DFT-r2SCAN gives rhombohedral intermetallic Pd6Cu3Ag2 in R-3m an unscreened free-carrier plasma energy ħω_p of 6.10 eV, a minimum Drude plasma frequency over polarization directions of 5.00 eV, a plasmonic FOM (−Re ε/Im ε) at 633 nm of 0.60, a solar absorptance at zero transmittance of 31 %, a luminous transmittance of a 10 nm thick film of 28 % and a width of the hyperbolic region of 0.00 eV. DFT-r2SCAN gives orthorhombic intermetallic Cs4NaAu3 in Pmm2 a D(EF) of 0.26 per eV per atom. DFT-HSE06 gives tetragonal silver copper oxide AgCuO2 in I4122 a calculated band-gap energy of 1.44 eV. DFT-r2SCAN gives cubic barium copper rhodium oxide BaCu3Rh4O12 in Im-3 a magnetic moment at the Rh site of 0.12 μB and a magnetic moment at the O site of 0.04 μB. DFT-r2SCAN predicts that MnRuAs6 in C2/m has a heat of formation of -0.26 eV atom⁻¹. r²SCAN+rVV10 gives hexagonal lutetium gold sulfide LuAuS2 in P63/mmc a m* of holes parallel to the (001) plane of 0.65 mₑ and a hole effective mass along [001] of 0.40 mₑ. r²SCAN+rVV10 gives rhombohedral Se2Te in R-3m an E_above_hull of 48 meV/atom, an E_coh of 2.60 eV atom⁻¹, a theoretical density of 5.17 g/cm³ and a formation energy per atom including spin-orbit coupling of 0.046 eV atom⁻¹. DFT-r2SCAN gives trigonal O6SrTeV in P-31c a magnitude of the V quadrupole coupling constant of 12.4 MHz, a V NQR frequency ν_NQR (highest line) of 2.65 MHz, a zz component of the Te electric-field-gradient tensor in its principal axis system of 2.07 ×10²¹ V/m², an EFG asymmetry (Te) of 0.50, a zz component of the O electric-field-gradient tensor in its principal axis system of 8.61 ×10²¹ V/m² and an EFG asymmetry (O) of 0.39. DFT-r2SCAN gives trigonal C2Nb3P2V in P3m1 a calculated band-gap energy of 0.00 eV. r²SCAN+U+rVV10 predicts that monoclinic Co(H2PO4)2·2H2O in P21/c has an effective density of states for holes at T = 300 K of 1.4e+21 per cm³ and an energy separation to the next valence band of the same spin of 0.03 eV. DFT-HSE06 gives rutile-type O2Ta a calculated band-gap energy of 0.00 eV. Measurements on O2Ta (P42/mnm) find a band gap of 0.3 eV (film, spectroscopic ellipsometry). r²SCAN+rVV10 gives triclinic C12H12CdN4O5S in P-1 an elastic modulus c24 of 4.3 GPa, an elastic modulus c25 of -0.5 GPa, an elastic modulus c26 of -12.1 GPa, an elastic modulus c34 of -0.4 GPa, an elastic modulus c35 of 2.1 GPa and an elastic modulus c36 of 1.4 GPa. DFT-r2SCAN predicts that monoclinic Zn3(PO4)2·H2O in P21/c has a bandgap (r2SCAN, SOC not included) of 4.13 eV. DFT-r2SCAN predicts that tetragonal intermetallic CaLa2Pd4Ga3 in P-4m2 has an average Bader volume of Ca of 13.2 Å3, an average Bader volume of La of 23.2 Å3, an average Bader volume of Pd of 23.8 Å3 and an average Bader volume of Ga of 18.6 Å3. DFT-r2SCAN gives orthorhombic barium strontium gold silicide BaSrAuSi3 in Fmmm a D(EF) of 0.13 per eV per atom. DFT-r2SCAN predicts that orthorhombic intermetallic Ba3Au4Sn4 in Immm has an average QTAIM charge of Ba of 1.33 e, an average QTAIM charge of Au of -1.02 e and an average QTAIM charge of Sn of 0.02 e.